DFT results

[HLE16] monoclinic Pb4O2SBr2 [C2/m, no. 12], 2D form, 2-layer-thick film: ionization energy = 6.90 eV
[HSE06] In4SbSe3 [I4/mmm], neutral In vacancy (next to 2 Sb and 4 Se), 32-atom cell: density of states within about 0.4 eV of the Fermi level = 0.264 states/eV per atom
[r2SCAN] monoclinic Tl2CaBr4(001) slab [C2/m, no. 12], t_film = 15.8 Å: ionization energy = 6.39 eV
[TPSS] triclinic Sb4O7 [P-1, no. 2]: hole mass (harmonic mean over directions) = 1.688 m_e
[HSE06+D3(BJ)] rhombohedral SnAs [R3m, no. 160], 2D form, 3-layer-thick film: computed band gap = 0.63 eV
[r2SCAN] tetragonal AlHfC2(110) slab [P4/mmm, no. 123], t_film = 6.8 Å: surface energy = 1.37 J/m2
[PBEsol] Mg3Y3Ir2Al [P31m], Co substituting for Ir, 1 in 6: density of states within about 0.4 eV of the Fermi level = 0.670 states/eV per atom
[LDA] SnHgS2 [P-1] (remark: doubtful: it includes the strain energy of another functional's geometry): formation energy = -0.33 eV/atom
[PBEsol] MgCd2ZnO4 [C2/m], neutral O vacancy (next to 3 Cd, 1 Mg and 2 Zn), 32-atom cell: computed widest gap near the Fermi level = 0.840 eV, computed gap between filled and empty levels = 0.840 eV
[WC] monoclinic CuRh5(010) slab [C2/m, no. 12], t_film = 5.6 Å: density of states within about 0.2 eV of the Fermi level = 1.860 states/eV per atom
[r2SCAN+rVV10] cubic LaOH(110) slab [F-43m, no. 216], t_film = 11.9 Å: electron affinity = 1.00 eV
[r2SCAN] cubic ReCaBa2O6 [Fm-3m, no. 225], lanthanum dopant on a barium site, 1 in every 8 substituted (remark: doubtful): substitution energy = -0.19 eV
[PBEsol+U] monoclinic VNaO2F2 [P21, no. 4], lead dopant on a sodium site, 1 in every 4 substituted: net spin moment of the cell = 1 μB, largest spin moment on one atom = 0.361 μB
[r2SCAN+rVV10] rhombohedral ordered In0.5Al0.5Sb [R3m, no. 160], zinc dopant on an aluminum site (site 2 of 2), 1 in every 8 substituted: substitution energy = 0.57 eV
[HSE06] monoclinic Pb3Co2La2GeSi2 [C2, no. 5]: computed band gap = 0.00 eV
[HSE06] monoclinic Sn4AgAuNi2 [C2/m, no. 12]: computed band gap = 0.00 eV
[r2SCAN] triclinic Al13Ge2P10Sb5 [P1, no. 1], intermediate pair configuration: interaction energy of the pair (negative for attraction) = -0.239 eV
[HSE06] hexagonal InAu2La3Mg3(10-10) slab [P-62m, no. 189], t_film = 19.6 Å (remark: doubtful: it includes the strain energy of another functional's geometry): surface energy = 1.02 J/m2
[LDA] orthorhombic ordered Cs0.5Rb0.5C [Pnma, no. 62], neutral cesium-site vacancy, 32-atom host supercell, chemical potentials taken from the elemental phases (remark: doubtful: it includes the strain energy of another functional's geometry): formation energy = 3.28 eV
[PBEsol+SOC] hexagonal Mo3Ni2O8 [P63mc, no. 186]: largest spin moment on one atom = 1.496 μB, largest orbital moment on one atom, in size = 0.199 μB; vs expt.: ordered moment = 1.47 μB (hexagonal, polar honeycomb M2Mo3O8 type, single crystal, for Ni, 2 K, single-crystal neutron diffraction)
[HSE06] orthorhombic MgSiN2 [Pna21, no. 33], antimony dopant on a magnesium site, doped with 25% antimony: lattice constant a = 5.314 Å, lattice constant b = 6.676 Å, lattice constant c = 5.120 Å, change in volume per atom = 7.372 %
[vdW-DF3-opt2] cubic Bi4Ni3CoZr4 [P-43m, no. 215]: density of states within about 0.4 eV of the Fermi level = 0.644 states/eV per atom
[PBEsol] tetragonal Ir2WTi3 [P4/mmm, no. 123]: volume = 14.9 Å³/atom
[MEAM (force field)] rhombohedral Ni7Ti6(10-11) slab [R-3m, no. 166], t_film = 8.1 Å: surface energy = 2.77 J/m2
[r2SCAN] tetragonal ordered Zr0.25Ti0.75N [I4/mmm, no. 139]: lattice constant a = 4.343 Å, lattice constant c = 8.664 Å
[r2SCAN] orthorhombic Sn5Sr(010) slab [Immm, no. 71], t_film = 10.4 Å (remark: doubtful): density of states within about 0.2 eV of the Fermi level = 0.506 states/eV per atom
[r2SCAN+SOC] trigonal CuNb2CS2 [P3m1, no. 156], neutral sulfur interstitial, 24-atom host supercell, chemical potentials taken from the elemental phases: formation energy = 2.95 eV
[r2SCAN+SOC] hexagonal PdLa2Si3 [P6/mmm, no. 191], neutral lanthanum interstitial, 24-atom host supercell: density of states within about 0.4 eV of the Fermi level = 0.387 states/eV per atom
[HSE12s] Cd3Zn2S5 [Imm2], (100) surface, 4.0 Å film: computed smallest direct gap = 3.400 eV
[r2SCAN+rVV10] hexagonal Al2Ni3Ca [P6/mmm, no. 191], zirconium dopant on a calcium site, 1 in every 6 substituted: density of states within about 0.4 eV of the Fermi level = 0.458 states/eV per atom
[PBEsol] rhombohedral In2Au4Sb(10-11) slab [R-3m, no. 166], t_film = 6.2 Å: surface energy = 0.63 J/m2
[SevenNet-0 (machine-learned potential)] monoclinic PbSnZn2As2Sb2 [C2, no. 5] (remark: doubtful: it relaxed to a cell whose proportions differ from the given one's by over 8%): formation energy = -0.09 eV/atom